Simulation summary

[SCAN] Zr2MoAg in P4/mmm: calculated bandgap = 0.00 eV
[PBEsol+DMFT] YCrF6 in Fm-3m, on the lattice of YTiF6: calculated bandgap = 4.98 eV
[vdW-DF3-opt1] GaTaSe4 in P2/c (remark: doubtful: the gap is so narrow that the bands may be crossed or inverted): calculated bandgap = 0.05 eV
[DD-r2SCANH] AgBTe2 in I-42d: calculated bandgap = 1.96 eV
[r2SCANh] TiSnPt2S7Te in Cm: calculated bandgap = 0.92 eV
[DFT (LDA)] CaMnBr6 in C2: calculated bandgap = 0.61 eV
[sX-LDA] ordered In0.6Al0.4Sb in Imm2: calculated bandgap = 0.54 eV
[AM05] NaBa2AgBr6 in R3, at 0.5 GPa: calculated bandgap = 3.06 eV
[TASK] Ag2ZnSiS2Te2 in Fmm2: calculated bandgap = 0.94 eV
[HSE06+D3] α-CO in P213: calculated bandgap = 8.04 eV
[B3PW91] LaIn2BiS4 in P2/m: calculated bandgap = 1.26 eV
[DFT (r2SCAN)] Sr3CaS3O in Amm2: calculated bandgap = 3.08 eV
[GW (G0W0 from PBEsol)] Sr4HfPbO8 in P2/m, +4.5% shear strain between [001] and [010]: calculated bandgap = 3.08 eV
[WC] Ti2ZrNi4Sb4 in I-42m, +4.5% shear strain between [100] and [001]: calculated bandgap = 0.66 eV
[evGW@r2SCAN] ordered Sr0.5Ca0.5O in I41/amd: calculated bandgap = 6.42 eV
[r2SCAN+rVV10] r-BN in R3m: calculated bandgap = 4.61 eV; vs measured: optical gap = 5.95 eV (3-layer polytype, 8 K, micro-photoluminescence)